Computed values

Measurements on TlBr (Pm-3m) find a volume of 31.52 Å³/atom (diffraction). According to LDA, CsCl-type TlBr has a volume of 28.2 Å³ per atom.